Computed values

Formula; Symmetry; System; Theory; Remark; Result; measured
RbLi4La; P6/mmm; (11-20) facet, 7.8 Å slab; PET-OMat-S (machine-learned potential); -; specific surface energy 0.24 J/m²; -
MgCdZn4O6; P1; Cl replacing O (site 2 of 6), site fraction 1/12; DFT (PBEsol); -; "theoretical maximum bandgap in the neighbourhood of the Fermi energy 0.791 eV; theoretical highest occupied to lowest unoccupied eigenvalue gap 0.000 eV"; -
Ag4SO; P-43m; -; HSEsol; doubtful: it includes the strain energy of another functional's geometry; ΔH_mix relative to Ag2O (Pn-3m) and Ag2S (Pn-3m) -17.08 meV per atom; -
HgZn3S4; P3m1; -; DFT (PBEsol); -; formation enthalpy -0.63 eV/atom; -
InSe (indium(II) selenide); R3m; 2D form, 2-layer slab; DFT-LDA; -; ionization potential (IP) 5.85 eV; -
ZnGeN2 (zinc germanium dinitride); R3m; (11-20) facet, 6.4 Å slab; DFT (PBE); -; theoretical band gap 0.77 eV; bulk ZnGeN2 (Pna21): band gap = 3.2 eV
TaMoCuAl5; P4/mmm; Sn replacing Al (next to 6 Al, 2 Cu, 2 Mo and 2 Ta), site fraction 1/20; revTPSS; doubtful: it includes the strain energy of another functional's geometry; substitution energy E_sub 0.27 eV; -
In2Ga2SSe3; P3m1; Ge replacing Ga (site 2 of 2), site fraction 1/8; r2SCAN+rVV10; doubtful: the moment doesn't fit the electron count, so bands are partly filled on this k-mesh; "total spin moment ms of the cell 0.577 μB; maximum spin magnetic moment on a single atom 0.093 μB"; -
HfZrO4 (hafnium zirconate); C2/m; -; PBE+D3(BJ); -; average layer spacing d_avg 4.606 Å; -
WMo2; I4/mmm; (1 1 0) facet, 8.9 Å slab; r2SCAN meta-GGA; -; electronic density of states near the Fermi level (within about 0.2 eV) 0.809 states/eV per atom; -
In3GaP4; R3m; Cd replacing In (site 1 of 3), site fraction 1/12; LAK; -; "theoretical maximum bandgap in the neighbourhood of the Fermi energy 1.208 eV; theoretical highest occupied to lowest unoccupied eigenvalue gap 0.000 eV"; In0.75Ga0.25P (P63mc): band gap = 1.6 eV (nanostructure, 10 K, photoluminescence assigned to band-to-band emission)
4H-zinc monosulfide; P6_3mc; In replacing Zn (site 1 of 2), 6.25% In doping; r2SCAN meta-GGA; doubtful: the moment doesn't fit the electron count, so bands are partly filled on this k-mesh; "total spin moment ms of the cell 0.781 μB; maximum spin magnetic moment on a single atom 0.212 μB"; -